Simulation summary

Calculations on YGa2N3 in P3m1 with PBE yield a static dielectric constant ε0 of 14.
Calculations on rhombohedral lanthanum bismuth iron oxide LaBiFe₂O₆ in R3 ((0001) in-plane biaxial strain of +1.6%) with LDA yield an electronic DOS in a window of about ±0.2 eV centered on the Fermi energy of 0.734 states/eV per atom, a spin polarization near the Fermi level of -52.24 % and a largest local spin magnetic moment μ_spin of 3.053 Bohr magnetons.
With r2SCAN, we obtain for orthorhombic potassium manganese chromium fluoride K₂MnCrF₇ in Imma a net magnetization of 0.7 μ_B/atom.
Calculations on cubic perovskite PbTiO₃ (Pmmm initial structure) with vdW-DF-C09 yield a bulk modulus B0 of 194 GPa. In experiments on PbTiO3 (P4mm), the bulk modulus is 81.56 GPa.
Calculations on rhombohedral zinc bismuth cobalt oxide Zn₂BiCo₃O₈ in R3̄m with PBE+U yield a net magnetization of 0.0 μ_B/atom.
Calculations on monoclinic titanium platinum nickel silicide Ti₂PtNiSi₄ in Pm ((010) in-plane biaxial strain of +1%) with PBE yield an electronic DOS in a window of about ±0.2 eV centered on the Fermi energy of 0.602 states/eV per atom, an E_strain of 1.738 meV per atom and an average in-plane normal stress (+ tensile, − compressive) of 1.956 GPa.
Calculations on rhombohedral GeTe ((0001) in-plane biaxial strain of +1.5%) with LDA yield an E_strain of 3.561 meV per atom and an average in-plane normal stress (+ tensile, − compressive) of 1.569 GPa.
Calculations on Co2SSb2O in Pm (+1.5% biaxial strain in the (010) plane) with PBE yield a mean atomic volume of 16 Å³ per atom.
With r²SCAN+rVV10, we obtain for trigonal AlBNSb in P3m1 (remark: doubtful) an electronic DOS in a window of about ±0.2 eV centered on the Fermi energy of 0.191 states/eV per atom.
Calculations on orthorhombic Si₃GeSn₂ in Imm2 (+1.5% [010] uniaxial strain) with PBE yield an electronic DOS in a window of about ±0.2 eV centered on the Fermi energy of 0.110 states/eV per atom, an E_strain of 1.598 meV per atom and a uniaxial tensile stress (negative in compression) of 1.240 GPa.
With PBE+D3(BJ), we obtain for trigonal HfSSe in P3̄m1 (pressurized to 4 GPa) a mean atomic volume of 21 Å³ per atom.
Calculations on monoclinic Hg₃S₂Te in C2 (P1 chemical order, 13% hetero-pairs) with MACE-MPA-0+D3(BJ) (machine-learned potential) yield a formation energy of -0.2 eV/atom.
With PBE, we obtain for rhombohedral yttrium molybdenum oxide Y₆MoO₁₂ in R3̄ (remark: doubtful) a me* of 3.72 m0.
Calculations on orthorhombic barium zirconium titanium oxide Ba₃ZrTi₂O₉ in Amm2 (-1% [100] uniaxial strain) with PET-MAD-S 1.6 (machine-learned potential) yield an E_strain of 1.044 meV per atom and a uniaxial tensile stress (negative in compression) of -2.401 GPa.
Calculations on orthorhombic lithium tantalum niobium oxide Li₂TaNbO₆ in Amm2 ((100) plane strained biaxially by +4.5%, remaining dimensions unchanged) with PBEsol (remark: doubtful) yield a me* of 3.02 m0.
With PBE+D3(BJ), we obtain for 1T-HfS₂ in P3̄m1 ((0001) in-plane biaxial strain of -0.8%) (remark: without LO-TO splitting) a maximum zone-center phonon frequency (no LO-TO splitting) of 338 cm^-1. In experiments on unstrained HfS2 (1T, P-3m1), the highest zone-centre phonon is 337.4 cm⁻¹ (single crystal, 300 K, Raman scattering).
With PET-OMAD-S (machine-learned potential), we obtain for trigonal ordered ZnS₀.₇₅Se₀.₂₅ in P3m1 a formation energy of -0.8 eV/atom.
Calculations on tetragonal GeS₂ in P4₂/nmc with B3PW91 yield a theoretical band gap Eg of 2.5 eV. In the lab, GeS2 (phase not stated) shows a band gap of 3.4 eV.
Calculations on monoclinic MgSiO₃ in C2/m with PBE0 yield a theoretical band gap Eg of 7.1 eV. Experimentally, MgSiO3 (enstatite, Pbca) has a band gap of 8.8 eV (300 K, normal-incidence specular reflectance).
Calculations on NaCl-type LuN with PBEsol yield a mean atomic volume of 13 Å³ per atom. As measured, LuN (Fm-3m) has a volume of 13.53 Å³/atom (diffraction).
With PBE, we obtain for Al5B2P7 in Imm2 (+3% biaxial strain in the (001) plane) a me* of 0.38 m0.
Calculations on tetragonal gold thallium selenide AuTlSe₂ in I4̄m2 with r2SCAN yield a unit-cell parameter a of 3.777 Å, a lattice parameter c of 14.52 Å, a density of 8.965 g/cm3, a ⟨dNN⟩ of 2.718 Å, a shortest Se–neighbor distance in the first coordination shell of 2.519 Å and a longest center-to-vertex distance in the Se coordination polyhedron of 2.519 Å.
Calculations on tetragonal calcium zinc arsenide Ca₂ZnAs₂ in I4/mmm with PET-OMAD-S (machine-learned potential) (remark: doubtful: the cell is unstable against strain in DFT) yield a GH of 12.10 GPa, a Hill Young's modulus EH of 32.77 GPa, an elastic tensor component C11 of 73.33 GPa, an elastic tensor component C12 of 34.35 GPa, an elastic tensor component C13 of 8.00 GPa and an elastic tensor component C33 of 90.17 GPa.
Calculations on hexagonal WZrS₂Te₂ in P6̄m2 with optB88-vdW (remark: without LO-TO splitting) yield a maximum zone-center phonon frequency (no LO-TO splitting) of 390 cm^-1.
Calculations on orthorhombic Ge₅C₇ in Pmm2 with rVV10 yield an electronic DOS in a window of about ±0.4 eV centered on the Fermi energy of 0.170 states/eV per atom.
Calculations on 2H-SiC ((0001) in-plane biaxial strain of +1.5%) with PBE+D3(BJ) yield a lowest zone-center optical phonon frequency (negative if imaginary) of 262.2 cm^-1.
With PBEsol, we obtain for CdPbZr2S6 in Pmm2 a formation energy of -0.9 eV/atom.
Calculations on Hf3TiN4 in Cmmm with PBE yield an electronic DOS in a window of about ±0.2 eV centered on the Fermi energy of 0.365 states/eV per atom.
Calculations on tetragonal barium hafnium titanium oxide Ba₃HfTi₂O₉ in P4/mmm with r2SCAN yield a theoretical Eg^dir of 2.341 eV.
Calculations on orthorhombic strontium tin titanium oxide Sr₃SnTi₂O₉ in Cmmm with PBEsol yield a mean atomic volume of 12 Å³ per atom.
With MACE-MPA-0 (machine-learned potential), we obtain for PbBi2SnO6 in R3 (+2% biaxial strain in the (10-10) plane) an E_strain of -1.376 meV per atom and an average in-plane normal stress (+ tensile, − compressive) of 0.133 GPa.
Calculations on orthorhombic palladium nickel silicide Pd₃Ni₃Si₂ in Pmmm with SevenNet-l3i5 (machine-learned potential) yield a mean atomic volume of 13 Å³ per atom.